Computed values

formula & space group & system & experiment & theory & remark & result \\
\hline
rubidium lead oxide (Rb$_{2}$PbO$_{3}$) & #36 & lead-site tin (SnPb), 1 of 6 replaced & - & PBE & - & length of lattice vector a 11.12 angstrom; lattice parameter b 7.490 angstrom; lattice parameter c 6.091 angstrom; ⟨d$_{NN}$⟩ (dopant site, 5-fold coordination) 2.079 angstrom; volumetric strain based on volume per atom -1.005 % \\
NbWS$_{2}$Se$_{2}$ & #156 & - & - & PBE+D3(BJ) & - & length of lattice vector a 3.287 angstrom; lattice parameter c 12.32 angstrom \\
hcp aluminium & #194 & - & Al (Fm-3m): volume 16.60 Å³/atom (diffraction) & PBE & - & volume 16.7 A^3/atom \\
MoSeS & C2/m & Te substituting for S (site 2 of 2), 1 in 8 & - & LDA & - & substitution energy 1.54 eV \\
cadmium(II) telluride(110) surface & - & d$_{slab}$ = 11.4 Å & - & LDA & - & surface formation energy 0.35 J/m^2 \\
trinickel tetrasulfide & #141 & - & - & revPBE & - & density of states within about 0.4 eV of the Fermi energy 0.577 states/eV per atom \\
dirubidium carbonate(10$\bar{1}$1) surface & #193 & d$_{slab}$ = 4.1 Å & - & PBE0@PBE & - & EA 0.39 eV \\
Mo$_{3}$SeS$_{5}$ & - & sulfur-site bromine (BrS) (site 1 of 3) in a sheet, doped with 20% bromine & - & LDA & doubtful & total magnetization of the cell 0.001 μB; largest local spin magnetic moment μ$_{spin}$ 0.000 μB \\
zinc-blende Sn$_{0.5}$Ge$_{0.5}$ & - & - & - & PBEsol & - & density of states within about 0.4 eV of the Fermi energy 0.066 states/eV per atom \\
Cs3Rb3Cl3IBr2 & Cmm2 & - & - & LDA & doubtful: it includes the strain energy of another functional's geometry & mixing energy relative to CsRbClBr and CsRbClI in the P4mm structure 5.494 meV per atom \\
zinc-blende cadmium monoxide & - & - & CdO (Fm-3m): volume 12.94 Å³/atom (diffraction) & PBE & - & volume 17.1 A^3/atom \\
Sc3Zn2InO8 & Cm & Zr substituting for Sc (site 3 of 3), 1 in 6 & - & r2SCAN & - & substitution energy 1.70 eV \\
barium bismuth tantalum oxide (Ba$_{2}$BiTaO$_{6}$) & #6 & neutral native oxygen interstitial ($\mathrm{O_{i}}$), 30-atom cell, chemical potentials of the pure elements & - & r2SCAN+D3(BJ)-ATM & doubtful: it includes the strain energy of another functional's geometry & formation energy E$_{f}$ -1.34 eV \\
Mg4GeSiO8 & Ima2 & - & - & MACE-MPA-0 (machine-learned potential) & - & Hill-averaged shear modulus G$_{H}$ 94.66 GPa; modulus of elasticity (Hill average) 234.2 GPa \\
Zn$_{6}$Se$_{3}$TeS$_{2}$ & #3 & - & - & PBE+D3(BJ) & doubtful: it includes the strain energy of another functional's geometry & enthalpy of formation -0.52 eV per atom \\
Co-Ag-Ir compound CoAgIr & #44 & - & - & PBE & - & net magnetic moment μ 0.71 μB per atom \\
InGaSbAs(11$\bar{2}$0) surface & #156 & d$_{slab}$ = 8.7 Å & - & HSE06 & - & EA 3.70 eV \\
B$_{4}$SbAs$_{3}$ & #215 & - & - & PBE & - & computed energy gap 1.02 eV \\
α-germanium(II) sulfide & - & sheet, layer count 3 & GeS (orthorhombic layered, Pnma): ionisation energy 5.74 eV (XPS) & PBEsol & - & valence band maximum below the vacuum level 4.93 eV \\
ZrGe$_{3}$Si$_{2}$N$_{8}$ & #44 & germanium-site bismuth (BiGe) (6-fold site), 1 of 6 replaced & - & r2SCAN & - & computed widest DOS gap near the Fermi level E$_{F}$ 0.741 eV; computed gap between the highest occupied and lowest unoccupied levels 0.000 eV \\
hafnium titanium niobium nitride (HfTi$_{2}$NbN$_{4}$) & #2 & neutral titanium antisite on the niobium site (TiNb), cell size N$_{atoms}$ = 32 & - & PBEsol & - & density of states within about 0.4 eV of the Fermi energy 0.398 states/eV per atom \\
scandium sesquioxide & #167 & - & Sc2O3 (Ia-3): band gap 6.0 eV (approximate) & HSE06 & - & computed energy gap 6.01 eV \\
rock-salt rubidium chloride(001) surface & - & d$_{slab}$ = 13.4 Å & - & LDA & - & valence band maximum below the vacuum level 6.23 eV \\
A15 V$_{3}$Al & - & neutral vanadium vacancy ($\mathrm{Vac_{V}}$), cell size N$_{atoms}$ = 32 & - & PBE & - & density of states within about 0.4 eV of the Fermi energy 1.328 states/eV per atom \\